First-principles data

DFT (PBE) predicts that cubic O₃SnSr [Pm3̄m, No. 221] has a volume of 14 Å³ per atom. In the lab, O3SnSr (Pnma) shows a volume of 13.07 Å³/atom (diffraction). PBE+D3(BJ) gives Cs₂Na₂STe [P4mm, No. 99] (1/1 superlattice) a static permittivity of 9. DFT (PBEsol) predicts that CoFeMn [I4mm, No. 107] has a volume of 11 Å³ per atom. DFT (PBEsol) predicts that MnP-type GePd has an energy of formation of -0.5 eV per atom. r2SCAN meta-GGA gives Cs2WBr6 [Fm-3m] (remark: doubtful) a density of states within about 0.4 eV of the Fermi level of 0.796 states/eV per atom. PBE+U predicts that Ba2ZrTiO6 [P4/mmm] (1 + 1 superlattice) (remark: doubtful) has a hole mass (harmonic mean over directions) of 1.191 m_e. DFT (PBE) predicts that As₄PdPt [P1̄, No. 2] (1/1 superlattice) has a bulk modulus of 81 GPa. PBE+D3(BJ) gives a two-dimensional crystal of ordered In₀.₅Ga₀.₅S an energy of formation of -0.6 eV per atom. DFT (PBE) gives As₂Cd₂Eu [P3̄m1, No. 164] an energy of formation of -0.6 eV per atom. SevenNet-l3i5 (machine-learned potential) gives Li₂Se₂V [Fmm2, No. 42] an energy of formation of -0.8 eV per atom. DFT (PBE) gives Li₄S₄Ti [I4̄2m, No. 121] an energy of formation of -1.3 eV per atom. PBE0 gives MgZnSe2 [Pmc21] (1 + 1 superlattice) a calculated band gap of 3.7 eV. DFT (PBEsol) gives rock-salt CsBr [Fm-3m] a density of 3.789 g/cm³, a mean distance to the nearest neighbour of 3.599 Å, a lattice constant a of 7.199 Å and a mean distance from Br to its 6 nearest neighbours of 3.599 Å. In the lab, CsBr (Fm-3m) shows a = 7.23 Å (β, rock-salt). In the lab, CsBr (cubic, Pm-3m) shows a density of 4.44 g/cm³. DFT (PBEsol) predicts that AuKORb₂ [P4/mmm, No. 123] has a volume of 31 Å³ per atom. r2SCAN meta-GGA predicts that BaSrMn2O6 [P-3m1] (2 + 2 superlattice) (remark: not the ground state) has an energy of formation of -2.6 eV per atom. GFN1-xTB (tight binding) predicts that CdPb₃Te₄ [C2/m, No. 12] has a volume of 30 Å³ per atom.